First-principles data

ScTaFeGe2 in C2/m | DFT-r2SCAN | ρ_calc 9.057 g/cm³ | average nearest-neighbor distance 2.449 angstrom | lattice parameter a 9.604 angstrom | unit-cell edge length b 3.987 angstrom | lattice parameter c 9.292 angstrom | cell angle beta (conventional cell) 118.3 deg
Ag2CeN2 in P-3m1 | DFT-r2SCAN | ρ_calc 8.434 g/cm³ | average nearest-neighbor distance 2.411 angstrom | lattice parameter a 3.630 angstrom | lattice parameter c 6.621 angstrom | ⟨dNN⟩ (Ag site, 7-fold coordination) 2.671 angstrom
M-Nb2O5 in I4/mmm, +2% uniaxial strain along [110], other dimensions held | r²SCAN+SOC | conduction-band effective mass 0.59 m₀; vs experiment: Nb2O5 (α): electron mass 4 m_e (oxygen-deficient, n-type, Seebeck effect)
Al12 Mn1 in Im-3, +1.5% biaxial strain in the (001) plane, other dimensions held | DFT (LDA) | DOS near EF (about ±0.4 eV) 0.314 states/eV per atom
Ba4 Bi3 Li1 O12 in Im-3m | DFT-PBEsol | formation energy -1.9 eV per atom
F4 Ir1 in Fdd2, -1% biaxial strain in the (100) plane | DFT-HSE06 | net magnetization 0.2 Bohr magnetons per atom
Ag1 Al1 Co1 Cu1 in Pmmm | DFT-PBEsol | theoretical band gap 0.0 eV
Al1 O6 Ru1 Sr2 in Fm-3m | PBEsol+SOC (remark: not the ground state) | DOS near EF (about ±0.2 eV) 0.321 states/eV per atom | maximum atom-resolved spin moment 1.517 μ_B | largest magnitude of the atomic orbital moment μL 0.029 μ_B
Li7 O6 Ta1 in R3, +0.75% shear strain between [0001] and [11-20] | DFT-HSE06 | E_onset (α = 10 μm⁻¹) 6.438 eV | reflectance (589 nm) 7.822 % | n(589 nm) 1.776 | imaginary part of the refractive index at 589 nm 0.000 | n(193 nm) 2.592 | imaginary part of the refractive index at 193 nm 0.121
Co1 Ge3 La1 in I4mm | rSCAN | DOS near EF (about ±0.2 eV) 0.356 states/eV per atom
As1 P1 Ta1 in P2/c | PET-MAD-S 1.6 (machine-learned potential) | GH 88.59 GPa | Young's modulus (Voigt–Reuss–Hill average) 217.2 GPa | νH 0.226 | isotropic aggregate VP 5.175 km/s | polycrystalline transverse sound velocity 3.080 km/s | elastic Debye temperature θD 394.8 K
Ag3 Cl2 Nb1 P2 in Fmm2 | rev-vdW-DF2 | atomic volume 21 Å3/atom
Au4 Ga1 Ni1 in Cmmm | PBEsol+DMFT | largest local d moment surviving at long times in the paramagnet 0.152 μ_B | largest instantaneous d-shell magnetic moment 0.985 μ_B | mass enhancement m*/m 1.339
Co2 Sn1 Zr2 in P4/mbm | DFT-r2SCAN | formation energy -0.4 eV per atom
La1 P2 Pt2 Sr1 in P-3m1 | MS-PBEl | formation energy -1.2 eV per atom
C18H4F4N4Se4 in P-1 | rVV10 | lowest optical phonon frequency at Γ (imaginary shown as negative) 32.45 cm^-1
Mo1 Pt4 Si6 W1 in Pm, -1% biaxial strain in the (001) plane | DFT-PBEsol | DOS near EF (about ±0.4 eV) 0.210 states/eV per atom | strain energy 3.882 meV per atom | average in-plane stress (tensile positive) -4.211 GPa
Ni2 Rh1 Sn1 in P4/mmm | DFT-r2SCAN | net magnetization 0.3 Bohr magnetons per atom
Cd2 Mg3 O8 Zn3 in Cm, at 12 GPa | DFT-r2SCAN | maximum first-shell bond length around zinc 1.960 angstrom | relative volume change -7.708 %
L12 AuCu3 in Pm-3m | DFT-PBEsol | atomic volume 13 Å3/atom; vs experiment: volume 13.08 Å³/atom (diffraction)
S7 Se3 Sn4 Zr1 in P3m1 | MACE-MPA-0 (machine-learned potential) (remark: doubtful: it includes the strain energy of another functional's geometry) | formation energy -0.6 eV per atom
rhombohedral Cr2Se3 in R-3, -2% biaxial strain in the (0001) plane | optB86b-vdW | net magnetization 1.2 Bohr magnetons per atom
HgIn2PbI3Cl in P-1, P1 order with 47% unlike pairs | WC | conduction-band effective mass 0.28 m₀
Sr2HgPBi in P21/m | HISS | conduction-band effective mass 0.06 m₀